Simulation summary

## CoNiSb4V2 (space group P-3m1, trigonal)
GGA-PBEsol results
mean atomic volume: 17.8 Å³/atom

## Br6Rb2Zr (space group Fm-3m, cubic)
HSE06 results
mean atomic volume: 36.1 Å³/atom

## AgInSn (space group C2/m, monoclinic), +1% uniaxial strain along [001]
HSE06 results
remark: doubtful: it relaxed to a cell whose proportions differ from the given one's by over 8%
mean atomic volume: 25.0 Å³/atom

## CrO6Pb2W (space group Fm-3m, cubic), +0.8% uniaxial strain along [110]
GGA-PBEsol results
mean atomic volume: 12.1 Å³/atom

## Mg2SSe (space group Pmmn, orthorhombic)
PET-MAD-S 1.6 (machine-learned potential) results
mean atomic volume: 19.1 Å³/atom

## AgMgSc2 (space group Cmcm, orthorhombic)
PET-OMat-S (machine-learned potential) results
mean atomic volume: 21.5 Å³/atom

## Li4O5U (space group I4/m, tetragonal)
HSE06 results
mean atomic volume: 9.9 Å³/atom

## CoHfSi (space group Pnma, orthorhombic), +2.4% biaxial strain in the (001) plane
GGA-PBEsol results
mean atomic volume: 14.4 Å³/atom

## NaO2V (space group P2/c, monoclinic)
SevenNet-0 (machine-learned potential) results
mean atomic volume: 11.1 Å³/atom

## chromium(II) telluride (CrTe) (space group I-4m2, tetragonal)
optB86b-vdW results
remark: not the ground state
mean atomic volume: 25.8 Å³/atom
lab value: CrTe (P63/mmc): volume = 21.31 Å³/atom (diffraction)

## InAlAs2 (space group P3m1), -1% biaxial strain in the (11-20) plane
PET-OMAD-S (machine-learned potential) results
mean atomic volume: 25.2 Å³/atom

## alpha-quartz germanium oxide, -3% uniaxial strain along [0001]
PET-MAD-S 1.6 (machine-learned potential) results
mean atomic volume: 13.5 Å³/atom
lab value: unstrained GeO2 (P3221): volume = 13.53 Å³/atom (diffraction)

## Sc2SSe2 (space group I41md), at 2 GPa
GGA-PBEsol results
mean atomic volume: 29.1 Å³/atom

## Co7In (space group Fm-3m)
GGA-PBEsol results
mean atomic volume: 11.5 Å³/atom

## CaCoF5 (space group C2/m, monoclinic)
r²SCAN results
mean atomic volume: 14.5 Å³/atom

## AlInS6W (space group P-31c, trigonal)
GGA-PBEsol results
mean atomic volume: 19.6 Å³/atom